Simulation summary

cubic CaO3Ti (Pm-3m, cubic) was studied in r2SCAN+D3, where its lattice constant a equals 3.840 Å. As measured, CaO3Ti (Pm-3m) has a = 3.81 Å (perovskite (E2_1), indexed as cubic perovskite type). sulvanite Cu3S4V (P-43m, cubic) was studied in r2SCANh (remark: the highest of several), where its LO phonon at Γ equals 471 cm⁻¹. Bi4Pb7Se13 (C2/m, monoclinic) was studied in r2SCAN0, where its calculated least direct gap equals 1.83 eV. Experimentally, Bi4Pb7Se13 (C2/m) has a band gap of 0.29 eV (monoclinic). Within vdW-DF2, γ′-Ni3Al (Pm-3m) is found to have an isotropic shear modulus of 67.7 GPa, an isotropic Young's modulus of 177 GPa, an isotropic Poisson's ratio of 0.305, an elastic constant C11 of 203 GPa, an elastic constant C12 of 125 GPa and an elastic constant C13 of 125 GPa. In experiments on it, the shear modulus is 77 GPa (γ', polycrystalline average), the Young's modulus is 200 GPa, the Poisson's ratio is 0.305 (polycrystal, 298 K), the C11 is 230 GPa and the C12 is 149 GPa. C15 Co2Zr (Fd-3m, cubic) was studied in r2SCANh, where its energy of formation equals -0.1 eV per atom. Measurements on it find a formation enthalpy of -0.371 eV/atom (298 K, direct synthesis calorimetry). Ni3Sn-type InSc3 was studied in revPBE, where its longitudinal speed of sound equals 5.04 km/s, its transverse speed of sound equals 2.95 km/s and its Debye temperature equals 337 K. As measured, it has a Debye temperature of 343 K (from elastic constants, sound velocity). Within HSE06+D3, GdPt (Pnma, orthorhombic) is found to have an energy of formation of -1.3 eV per atom. As measured, GdPt (Pnma) has a formation enthalpy of -218.6 kJ/mol, or -1.133 eV/atom (powder, direct synthesis calorimetry). Ba3Cs2O14P4 (P212121, orthorhombic) was studied in r2SCAN+D4, where its energy of formation equals -2.9 eV per atom. Within HSE06, zircon-type GdO4V is found to have a bulk modulus of 130 GPa. Experimentally, GdO4V (I41/amd) has a bulk modulus of 114.6 GPa (powder, ultrasonic measurements). Within revPBE, alpha-Bi2O5Se is found to have a volume of 18 Å³ per atom. Experimentally, it has a volume of 15.91 Å³/atom (293 K, diffraction). Within r2SCAN+rVV10, alpha-IrV (Cmmm, orthorhombic) is found to have an energy of formation of -0.6 eV per atom. Within RPBE, RbSb (P212121, orthorhombic) is found to have a lattice constant a of 7.522 Å, a lattice constant b of 7.724 Å and a lattice constant c of 13.362 Å. In the lab, it shows a = 7.315, b = 7.197, c = 12.815 Å (on the paper's own axes). C14 Al2Hf was studied in vdW-DF3-opt2, where its lattice constant a equals 5.224 Å and its lattice constant c equals 8.657 Å. In experiments on Al2Hf (P63/mmc), a = 5.244 Å (MgZn2 type (C14)). Within r2SCAN, C15 Fe2Y (Fd-3m, cubic) is found to have a volume of 17 Å³ per atom. Within PBE, half-Heusler MnPtSn (F-43m) is found to have an energy of formation of -0.3 eV per atom. cubic Fe3O4 was studied in r2SCAN+U, where its spin moment of Fe equals 3.95 μB. In the lab, it shows an ordered moment of 3.82 μB (single crystal, for Fe, 298 K, A (tetrahedral) site, 1.2% Ti, room temperature uncertain). Within HSE06+D3, cubic perovskite BaO3Zr (remark: the highest polar mode's) is found to have a TO phonon at Γ of 526 cm⁻¹. half-Heusler FeNbSb was studied in PBEsol, where its bulk modulus equals 183 GPa. BrNaO3 (P213, cubic) was studied in HSEsol, where its bulk modulus equals 31 GPa. Experiment gives it a bulk modulus of 30.9 GPa (single crystal, 298 K, from single-crystal elastic constants). Within r2SCANh, L21 Co2FeGa is found to have a spin moment of Co of 1.44 μB and a spin moment of Fe of 3.12 μB. filled skutterudite CeFe4P12 (Im-3, cubic) (on the r2SCAN structure) was studied in B3LYP, where its calculated band gap equals 1.5 eV. Measurements on it find a band gap of 0.13 eV (filled skutterudite, single crystal, fit to activated behaviour). Within GLLB-SC, I3KO13V2 (Ima2, orthorhombic) (on the r2SCAN structure) is found to have a calculated band gap of 2.6 eV. B1 NZr was studied in r2SCAN+D3, where its volume equals 12 Å³ per atom. Experiment gives it a volume of 11.99 Å³/atom (diffraction). Within rVV10, AgIn3K2Se6 (C2/c, monoclinic) is found to have a volume of 31 Å³ per atom. Measurements on it find a volume of 29.69 Å³/atom (293 K, diffraction).